Simulation summary

With PET-OMat-S+D3(BJ) (machine-learned potential), we obtain for ordered InSb$_{0.75}$P$_{0.25}$ (space group P$\bar{4}$3m) a Voigt–Reuss–Hill shear modulus of 20.08 GPa, an isotropic Young's modulus in the Voigt–Reuss–Hill (VRH) scheme of 52.66 GPa, a c$_{11}$ of 63.20 GPa, a c$_{12}$ of 38.20 GPa, a c$_{44}$ of 27.59 GPa and a Γ-point frequency of the computational cell's topmost phonon branch of 272.3 1/cm.
Calculations on reidite (zirconium silicate) (space group I4$_{1}$/a) with HSE06@PBE yield a calculated lowest direct bandgap of 6.534 eV.
With DFT-r2SCAN, we obtain for a sheet of Mo4Se5STe2 a heat of formation of -0.64 eV atom⁻¹.
With PET-OMAD-S (machine-learned potential), we obtain for YScAl2N4 (space group Pmmm) an atomic volume of 10.9 Å^3/atom.
Calculations on a Ga substitutional on Sn (Ga$_{Sn}$) (site 2 of 4) in ordered Sn$_{0.3125}$Ge$_{0.0625}$Si$_{0.625}$ (space group P2) (substituted fraction x = 1/10) with DFT-PBEsol yield a calculated electronic gap between occupied and empty levels of 0.000 eV.
With DFT-r2SCAN, we obtain for a (11$\bar{2}$0)-oriented surface of CoW (space group P$\bar{6}$m2) (5.4 Å thin film) (remark: doubtful) a vacuum work function of 4.25 eV.
Experiment gives bulk Si (phase not stated) a band gap of 1.12 eV (298 K, indirect, bulk). Calculations on a (110)-oriented surface of Si (silicon) (space group C2/m) (H-capped slab of thickness 6.5 Å) with DFT-r2SCAN yield a calculated VBM–CBM gap of 2.37 eV.
Calculations on a two-dimensional (2D) nanosheet of ordered AlTe$_{0.5}$Se$_{0.5}$ with DFT-PBEsol yield an ionization potential of 5.62 eV.
Calculations on a neutral N monovacancy (V$_{N}$) (site 3 of 3) in Al$_{5}$GaN$_{6}$ (space group P31m) (supercell of 36 atoms) with DFT (LDA) yield a cell spin magnetic moment of 0.999 Bohr magnetons and a largest on-site spin moment of 0.322 Bohr magnetons.
Calculations on a (110)-oriented surface of face-centered cubic aluminum (8.5 Å thin film) with DFT-r2SCAN (remark: doubtful) yield a density of electronic states g(E) within roughly 0.2 eV on either side of the Fermi level of 0.514 states/eV per atom.
With DFT-PBE, we obtain for a (110)-oriented surface of tetrataenite (FeNi) (5.3 Å thin film) a surface energy per unit area of 2.34 J/m^2.
With DFT-r2SCAN, we obtain for a two-dimensional (2D) nanosheet of PS$_{3}$Ti (space group R$\bar{3}$) (2 ML) (remark: doubtful: it includes the strain energy of another functional's geometry) a cleaving energy of -0.03 J/m^2.
Calculations on ordered W$_{0.5}$Mo$_{1.5}$N (space group Imm2) with r²SCAN+rVV10 yield a density of electronic states g(E) within roughly 0.2 eV on either side of the Fermi level of 0.525 states/eV per atom.
Experimentally, Ba0.5Sr0.5TiO3 (alloy, Pm-3m) has a band gap of 3.46 eV (film, optical absorption edge). With DFT-HSE06, we obtain for ordered Ba$_{0.5}$Sr$_{0.5}$TiO$_{3}$ (space group Pm) a calculated widest band gap in the vicinity of the Fermi level of 3.355 eV and a calculated electronic gap between occupied and empty levels of 3.355 eV.
With r²SCAN+D3(BJ), we obtain for a sheet of 2H-WSSe (space group P63mc) (3 layers) a mean nearest-neighbour distance of 2.450 Å, a thickness between the outermost atoms of 15.99 Å and a mean interlayer spacing ⟨d⟩ of 6.383 Å.
As measured, undoped ClFPb (P4/nmm) has a band gap of 5.2 eV (single crystal, reflection spectroscopy). Calculations on a neutral F interstitial (F$_{i}$) in ClFPb (space group Pmmn) (24-atom supercell at -2% (100) epitaxial strain) with r²SCAN+rVV10 yield a calculated widest band gap in the vicinity of the Fermi level of 3.098 eV and a calculated electronic gap between occupied and empty levels of 0.377 eV.
With DFT-PBE, we obtain for a (100)-oriented surface of Co$_{2}$Fe$_{3}$Ni (space group Cmmm) (7.8 Å thin film) a mean nearest-neighbour distance of 2.423 Å, a film thickness measured between the outermost atomic centers of 6.032 Å and a shortest interatomic distance of 2.379 Å.
With MACE-MPA-0 (machine-learned potential), we obtain for a (010)-oriented surface of SiWZr (space group Ima2) (12.5 Å thin film) a surface energy per unit area of 2.61 J/m^2.
In the lab, Sb2Se3 (Pnma) shows an electron affinity of 4.15 eV. Calculations on a two-dimensional (2D) nanosheet of Sb$_{2}$Se$_{3}$ (antimony triselenide) (space group Pnma) (2 ML) with rev-vdW-DF2 yield an electron affinity (EA) of 4.63 eV.
With DFT-PBEsol, we obtain for half-Heusler ScPdSb (space group F-43m) an a-axis length of 6.288 Å, a mass density of 7.298 g cm⁻³, a mean nearest-neighbour distance of 2.723 Å and a shortest interatomic distance of 2.723 Å.
With DFT (LDA), we obtain for a two-dimensional (2D) nanosheet of ordered In$_{0.75}$Ga$_{0.25}$Te (space group Pm) (3 ML) an electron effective mass of 0.12 m_0.
Calculations on a Co substitutional on Ag (Co$_{Ag}$) (next to 3 F and 2 N) in Ag$_{2}$F$_{3}$N$_{3}$Nb$_{2}$ (space group C2) (with 25% cobalt) with DFT-PBE yield a cell spin magnetic moment of 2 Bohr magnetons and a largest on-site spin moment of 1.984 Bohr magnetons.
With SCAN, we obtain for a Sr substitutional on Ba (Sr$_{Ba}$) in cubic barium stannate (space group Pm$\bar{3}$m) (substituted fraction x = 1/8) (remark: doubtful: it includes the strain energy of another functional's geometry) a substitutional energy of -0.01 eV.
Calculations on a (11$\bar{2}$0)-oriented surface of CdSnTe$_{2}$ (space group R$\bar{3}$m) (6.7 Å thin film) with WC yield a density of electronic states g(E) within roughly 0.2 eV on either side of the Fermi level of 0.347 states/eV per atom.
With DFT-HSE06, we obtain for ordered In$_{0.6}$Ga$_{0.4}$P$_{0.6}$As$_{0.4}$ (space group Cm) a calculated widest band gap in the vicinity of the Fermi level of 0.969 eV and a calculated electronic gap between occupied and empty levels of 0.969 eV.
Calculations on ordered Sn$_{0.375}$Si$_{0.125}$Ge$_{0.5}$ (space group P$\bar{4}$3m) with DFT-r2SCAN yield a calculated VBM–CBM gap of 0.00 eV.
With DFT-PBE, we obtain for a Ga substitutional on Sb (Ga$_{Sb}$) in TiSb$_{2}$ (titanium diantimonide) (space group I4/mcm) (substituted fraction x = 1/16) (remark: doubtful: it includes the strain energy of another functional's geometry) a substitutional energy of 0.37 eV.
Calculations on Se substituting for Cl in Ac2O2BrCl (space group P4mm) (1 in 4) with r²SCAN+D3(BJ)-ATM yield a cell spin magnetic moment of 1 Bohr magnetons and a largest on-site spin moment of 0.637 Bohr magnetons.
With AM05, we obtain for a neutral Zr monovacancy (V$_{Zr}$) in rock salt zirconium nitride (supercell of 54 atoms) a density of electronic states g(E) within roughly 0.4 eV on either side of the Fermi level of 0.282 states/eV per atom.
With HSE06@PBE, we obtain for the (11-20) surface of Ga2AlPAs2 (space group P3m1) (10.0 Å film) a calculated VBM–CBM gap of 1.53 eV.
With DFT-PBE, we obtain for a (11$\bar{2}$0)-oriented surface of N$_{2}$NbZr (space group P$\bar{6}$m2) (4.6 Å thin film) a density of electronic states g(E) within roughly 0.2 eV on either side of the Fermi level of 0.786 states/eV per atom.
With MACE-MPA-0 (machine-learned potential), we obtain for ordered GaP$_{0.8}$Sb$_{0.1}$As$_{0.1}$ (space group Pm) a Voigt–Reuss–Hill shear modulus of 38.27 GPa, an isotropic Young's modulus in the Voigt–Reuss–Hill (VRH) scheme of 97.96 GPa, a Γ-point frequency of the computational cell's topmost phonon branch of 356.8 1/cm, a ΔH$_{mix}$ relative to Ga$_{5}$P$_{4}$As (R3m) and Ga$_{5}$P$_{4}$Sb (R3m) of 0.789 meV/atom, a VRH Poisson's ratio of 0.280 and a Vickers hardness (empirical model) of 5.779 GPa.